Formula	Space group	Case	expt.	Method	Bulk modulus B [GPa]
zinc-blende BeSe	No. 216	pressure: 5 GPa	BeSe (zincblende, F-43m) at ambient pressure: bulk modulus 92 GPa	PBEsol	99
wurtzite ZnO	P63mc	+0.75% uniaxial strain along [0001]	unstrained ZnO (P63mc): bulk modulus 143 GPa	PBEsol	145
wurtzite GaN	-	-	bulk modulus 195 GPa (wurtzite)	PBEsol	189
B6 Mo1 Nb2	No. 166	-	-	PBEsol	305
Rb4Br3F	Pm-3m	-	-	PET-OMAD-S (machine-learned potential)	15
In3 La1	No. 221	-	-	PBEsol	59
Ba1 Pb3 Se4	No. 221	-	-	LDA	54
Al3 B1 N4	No. 215	-	-	PBEsol	231
rhombohedral Al4C3	R-3m	at 4 GPa	Al4C3 (R-3m) at ambient pressure: bulk modulus 233 GPa	PBEsol	181
ordered Cs$_{0.75}$K$_{0.25}$H	No. 221	-	-	PBEsol	11
KI	Fm-3m	-	bulk modulus 12.7 GPa (4.2 K)	PET-OMAD-S (machine-learned potential)	12
ordered Cd$_{0.5}$Hg$_{0.5}$Se	No. 115	-	-	PET-OMAD-S (machine-learned potential)	51
Sb2 Sn1 Zn1	No. 122	-	bulk modulus 52.6 GPa (polycrystal, from pulse-echo speeds of sound extrapolated to zero porosity)	PBE	42
bcc V	-	-	bulk modulus 160 GPa (bcc)	PBEsol	197
C2 Si1 W1	No. 160	-	-	MACE-MPA-0 (machine-learned potential)	176
rock-salt BaTe	Fm-3m	-	bulk modulus 34.1 GPa (298 K, isothermal)	PBEsol	32